{"compound": "zinc-blende indium antimonide", "space_group": "F4̄3m, No. 216", "system": "+4.5% biaxial strain in the (111) plane, other dimensions held", "method": "DFT-LDA", "computed band gap [eV]": 0.00, "experiment": "unstrained InSb (zincblende, F-43m): band gap = 0.17 eV (300 K)"}
{"compound": "half-Heusler TiRhSb", "method": "HSE06 hybrid DFT", "computed band gap [eV]": 1.51}
{"compound": "Hf₂TiSiC₄", "space_group": "P3m1, No. 156", "system": "at 4 GPa", "method": "HSE06 hybrid DFT", "computed band gap [eV]": 1.56}
{"compound": "CdBeSe₂", "space_group": "I4̄2d, No. 122", "method": "rSCAN", "computed band gap [eV]": 2.28}
{"compound": "CaZn4Si3", "space_group": "P4/mmm", "method": "AM05", "computed band gap [eV]": 0.00}
{"compound": "MgCd₃S₂Se₂", "space_group": "R3m, No. 160", "system": "at 4.5 GPa", "method": "HSE06 hybrid DFT", "computed band gap [eV]": 1.95}
{"compound": "Sr₃InO", "space_group": "Pm3̄m, No. 221", "system": "-2% biaxial strain in the (001) plane", "method": "GGA-PBEsol", "computed band gap [eV]": 0.00}
{"compound": "Sr2GeO4", "space_group": "P21/m", "system": "at 4 GPa", "method": "DD-PBE0+SOC", "computed band gap [eV]": 7.04}
{"compound": "Al₂Te₅", "space_group": "Cmc2₁, No. 36", "system": "-1% biaxial strain in the (001) plane", "method": "r2SCANh+SOC", "computed band gap [eV]": 1.59}
{"compound": "SrAgAl₂Si", "space_group": "Imm2, No. 44", "method": "DFT-LDA", "computed band gap [eV]": 0.00}
{"compound": "Sr₂BiSbO₆", "space_group": "R3̄, No. 148", "system": "at 2 GPa", "method": "r2SCAN+SOC", "computed band gap [eV]": 2.53}
{"compound": "GaAl₄P₅", "space_group": "I4̄, No. 82", "system": "-0.8% biaxial strain in the (001) plane", "method": "DD-RSH-CAM", "computed band gap [eV]": 2.29}
{"compound": "RbNa2F3", "space_group": "Immm", "method": "HISS", "computed band gap [eV]": 8.87}
{"compound": "Ga₃Al₂N₅", "space_group": "I4̄m2, No. 119", "method": "HSE06 hybrid DFT", "computed band gap [eV]": 3.79, "experiment": "Al0.4Ga0.6N (alloy, wurtzite, P63mc): band gap = 4.22 eV (film, 295 K, optical transmission)"}
{"compound": "MgPb₂Ge₂S₅", "space_group": "R3m, No. 160", "system": "on the lattice of MgPb2Sn2S5", "method": "optB86b-vdW", "computed band gap [eV]": 0.76}
{"compound": "bismuth sulfobromide (BiSBr)", "space_group": "P1̄, No. 2", "method": "HSE06+D3(BJ)", "computed band gap [eV]": 2.04, "experiment": "BiSBr (Pnma): band gap = 1.95 eV (experimental value quoted from Springer Materials)"}